FePtPdNi (P2/m) (+4.5% uniaxial strain along [100]) was studied in DFT (LDA), where its density of states within about 0.2 eV of the Fermi level equals 1.107 states/eV per atom, its mean Fermi velocity equals 2.982 10⁵ m/s, its spin polarisation near the Fermi level equals -61.80 % and its largest spin moment on one atom equals 2.966 μB.

Ca2Ge (Fm-3m) was studied in GW (G0W0 from PBE), where its calculated smallest direct gap equals 1.213 eV.

CsNaF2 (R-3m) (+0.5% biaxial strain in the (0001) plane) was studied in DFT-PBE, where its energy relative to the unstrained cell equals 0.025 meV/atom and its mean in-plane stress, positive in tension equals 0.257 GPa.

Within rev-vdW-DF2, Sc2Ge2Te5 (P-3m1) is found to have a lattice constant a of 4.169 Å, a lattice constant c of 17.06 Å, a density of 5.645 g/cm³, a mean distance to the nearest neighbour of 2.916 Å, a shortest distance from Sc to its first shell of neighbours of 2.843 Å and a longest distance from Sc to its first shell of neighbours of 3.065 Å.

Within DFT-PBEsol, Lu2ScInN4 (I-4m2) (-1.5% biaxial strain in the (110) plane) is found to have a lattice constant a of 4.634 Å, a lattice constant c of 9.127 Å, a density of 9.590 g/cm³, a mean distance to the nearest neighbour of 2.257 Å, a shortest distance from Sc to its first shell of neighbours of 2.226 Å and a longest distance from Sc to its first shell of neighbours of 2.317 Å.

alumotantite (AlTaO4) was studied in DFT-PBE (remark: doubtful), where its mean electron mass equals 0.88 m_e.

Within DFT-PBE, SnSi2O6 (C2) is found to have an energy of formation of -2.2 eV/atom.

Co2HfSi2 (I4/mmm) (at 8 GPa) was studied in DFT-PBE, where its density of states within about 0.2 eV of the Fermi level equals 0.482 states/eV per atom.

Within DFT-PBEsol, PtAu (R-3m) (+0.8% biaxial strain in the (0001) plane) is found to have a density of states within about 0.2 eV of the Fermi level of 0.624 states/eV per atom, a mean Fermi velocity of 5.982 10⁵ m/s, an energy relative to the unstrained cell of 1.957 meV/atom and a mean in-plane stress, positive in tension of 2.311 GPa.

Mn2SbBi (P-6m2) was studied in DFT-PBE, where its lattice constant a equals 4.205 Å, its lattice constant c equals 5.700 Å, its density equals 8.384 g/cm³ and its mean distance to the nearest neighbour equals 2.784 Å.

Within DFT-PBE, SnGeO4 (Cmmm) is found to have a volume of 11 Å³/atom.

Within DFT-PBEsol, Mn2SnSi (P-6m2) is found to have a density of 6.823 g/cm³, a mean distance to the nearest neighbour of 2.486 Å, a lattice constant a of 5.128 Å, a lattice constant c of 8.229 Å and a mean distance from the Mn site to its 10 nearest neighbours of 2.553 Å.

Sr4Cr2O7 (Cmce) was studied in PBE+U, where its net moment equals 0.0 μB/atom.

Within DFT-PBE, Ga2BAs3 (P3m1) (+1.2% biaxial strain in the (10-10) plane) is found to have an energy relative to the unstrained cell of 2.773 meV/atom and a mean in-plane stress, positive in tension of 1.872 GPa.

VMoO5 (P4/n) (+1.2% biaxial strain in the (001) plane) was studied in DFT-HSE06, where its largest spin moment on one atom equals 1.000 μB. In the lab, unstrained VMoO5 (P4/n) shows an ordered moment of 0.41 μB (for V, 2 K, neutron powder diffraction).

InSnO3Br (Pmmm) was studied in DFT-PBEsol, where its longest distance from In to its first shell of neighbours equals 2.001 Å.

LaAl4 (I4/mmm) was studied in r2SCAN+D3(BJ), where its density of states within about 0.2 eV of the Fermi level equals 0.481 states/eV per atom.

Within DFT-PBEsol, tetragonal BaTiO3 (P4mm) (at 4 GPa) is found to have a calculated smallest direct gap of 2.167 eV. Measurements on BaTiO3 (tetragonal, P4mm) at ambient pressure find a smallest direct gap of 3.13 eV (single crystal, 298 K, from k^2 extrapolation, optical absorption edge).

Sc2InN3 (C2/m) (-0.8% biaxial strain in the (001) plane) was studied in DFT (LDA), where its longest distance from Sc to its first shell of neighbours equals 2.279 Å and its strain normal to the (001) plane equals 0.567 %.

Ti4ZnGeC2 (P-6m2) (+1% biaxial strain in the (10-10) plane) was studied in PET-MAD-S 1.6 (machine-learned potential), where its energy relative to the unstrained cell equals 2.348 meV/atom and its mean in-plane stress, positive in tension equals 2.747 GPa.

Within DFT-PBEsol, Ba2ZnWO6 (Fm-3m) (remark: without LO-TO splitting) is found to have a top optical phonon of 810 cm-1. In the lab, it shows a highest zone-centre phonon of 822 cm⁻¹ (powder, Raman).

Within DFT-PBE, InB2P2As (I-4m2) (remark: doubtful: it includes the strain energy of another functional's geometry) is found to have an energy of formation of 0.1 eV/atom.

Within DFT-PBEsol, rutile NbO2 is found to have a volume of 12 Å³/atom. As measured, NbO2 (I41/a) has a volume of 11.72 Å³/atom (diffraction).

TaPtAs2Br2 (Pm) was studied in PBE+D3(BJ), where its volume equals 22 Å³/atom.